formula; space group; system; functional; remark; result; lab value
Al1 N2 Sc1; #12; +0.8% biaxial strain in the (010) plane; MACE-MPA-0+D3(BJ) (machine-learned potential); -; volume per atom 10.0 Å³/atom; -
Pt1 Ta1 Te4; #10; -; r²SCAN; -; mean density of states in a window of roughly ±0.2 eV centred on E_F 0.561 states/eV per atom; -
C1 Hf1 N2 Ti2; #139; -; PBE; -; E_form -1.44 eV/atom; -
Ga1 In2 Se4; -; nanosheet; PBEsol; -; mean density of states in a window of roughly ±0.2 eV centred on E_F 0.419 states/eV per atom; -
Dy2NiAs2; P63/mmc; -; PBE; -; "cell length a 4.097 Å; c-axis length 14.26 Å"; -
Al2NP; P3m1; +1% biaxial strain in the (11-20) plane; PET-OMAD-S (machine-learned potential); without LO-TO splitting; maximum zone-center phonon frequency (no LO-TO splitting) 610 cm^-1; -
Al1 Cu1 Rh1; #156; -; PBE; -; "density of states at the Fermi energy 0.474 states/eV per atom; mean Fermi speed 5.378 10⁵ m/s"; -
Zr2Nb3N5; R-3m; -; PBE; -; E_form -1.27 eV/atom; -
Al1 Bi2 Ga1; #115; -1% uniaxial strain along [001]; PBE; -; average transverse strain 0.325 %; -
Nb6Co7 μ phase; -; -; MS2; -; "mean density of states in a window of roughly ±0.4 eV centred on E_F 0.997 states/eV per atom; spin polarisation of the electronic states near the Fermi level -12.03 %; maximum atom-resolved spin moment 1.462 μB"; -
Al1 In1 N4 Y2; #10; -; PBEsol; doubtful; hole conductivity effective mass (directional harmonic mean) 0.753 m_0; -
Ge1 Ta1; #216; -; SevenNet-l3i5 (machine-learned potential); -; volume per atom 24.9 Å³/atom; -
C2 Si1 Ti1; #186; +1% biaxial strain in the (0001) plane; PBE; -; "cell length a 3.270 Å; c-axis length 10.33 Å; ρ_calc 3.473 g/cm3; average nearest-neighbor distance 1.930 Å; smallest first-neighbour distance of carbon 1.884 Å; longest C bond length in the first coordination shell 2.121 Å"; -
Cu2 Te2 Tl1; #139; at 1 GPa; PBE; -; "cell length a 3.992 Å; c-axis length 15.47 Å; ρ_calc 7.903 g/cm3; average nearest-neighbor distance 2.815 Å; smallest first-neighbour distance of thallium 3.551 Å; longest Tl bond length in the first coordination shell 4.353 Å"; Cu2 Te2 Tl1 (I4/mmm) at ambient pressure: c = 15.21 Å (single crystal, single-crystal X-ray diffraction)
ThCr2Si2-type LaPd2As2; -; +4.5% biaxial strain in the (001) plane, other dimensions held; r²SCAN; -; "average nearest-neighbor distance 2.779 Å; smallest first-neighbour distance of arsenic 2.605 Å; longest As bond length in the first coordination shell 2.614 Å"; -
S2 Se1 Te3 Zn6; #157; -1.6% biaxial strain in the (0001) plane; PBEsol; -; computed bandgap 0.29 eV; -
Cd1 Si1 Ti2; #139; -; PBEsol; -; volume per atom 15.9 Å³/atom; -
MgCuBiBr; P4/mmm; -; PET-OMat-S (machine-learned potential); -; "elastic stiffness c11 27.42 GPa; elastic stiffness c12 44.97 GPa; elastic stiffness c13 19.42 GPa; elastic stiffness c33 117.0 GPa; elastic stiffness c44 10.52 GPa"; -
Ca2 Cr1 O6 Ti1; #123; -; PET-OMat-S (machine-learned potential); -; lowest Γ-point phonon frequency excluding acoustic modes (imaginary reported as negative) -181.1 cm^-1; -
In3 N6 Sc2 Y1; #12; +1.6% uniaxial strain along [010]; PBEsol; -; "cell length a 10.32 Å; b 4.707 Å; c-axis length 6.523 Å; ρ_calc 6.718 g/cm3; average nearest-neighbor distance 2.254 Å; smallest first-neighbour distance of yttrium 2.353 Å"; -
O2 Si1; #180; -; PBE+D3(BJ); doubtful; hole conductivity effective mass (directional harmonic mean) 2.968 m_0; -
In1 Se1; #216; -; PBE+D3(BJ); -; "ρ_calc 4.677 g/cm3; average nearest-neighbor distance 2.817 Å; cell length a 6.504 Å; shortest In–X distance (X any atom) 2.817 Å"; In1 Se1 (phase not stated): density = 5.55 g/cm³
Bi1 Mn1 Sb1 Te4; -; nanosheet; PBEsol; -; EA 4.16 eV; -
Ge3 Hf1 O8; #10; -; PBE; -; mean distance d_avg of the 6 nearest atoms from the Ge site 1.935 Å; -
Li2SiO3; Cmc21; -1.2% biaxial strain in the (001) plane; PET-MAD-S 1.6+D3(BJ) (machine-learned potential); -; "strain energy 1.611 meV/atom; average in-plane stress (σ_xx + σ_yy)/2 (tensile > 0) -2.334 GPa"; -
γ-Si3N4; #227; -; PBEsol; doubtful: it includes the strain energy of another functional's geometry; ΔE (vs. P63/m phase) 14.67 meV/atom; -
HfZrCl8; P2; -; PET-OMat-S+D3(BJ) (machine-learned potential); -; "G_H 6.06 GPa; isotropic Young's modulus in the Voigt–Reuss–Hill (VRH) scheme 15.44 GPa; ν (Hill average) 0.274"; -
Ca1 Cu3 Zn2; #65; -; PBE; -; E_form -0.20 eV/atom; -
Ga1 In1 Se1 Te1; #160; -; LDA; without LO-TO splitting; maximum zone-center phonon frequency (no LO-TO splitting) 258 cm^-1; -
Hf1 Nb1 O6 Pb2; #123; at 9 GPa; PBE; -; volume per atom 13.3 Å³/atom; -
Ge1 S2 Sn1; #36; -; rev-vdW-DF2; -; E_form -0.46 eV/atom; -
As2 Ge1 S1 Te3; #160; -; LDA; -; volume per atom 24.5 Å³/atom; -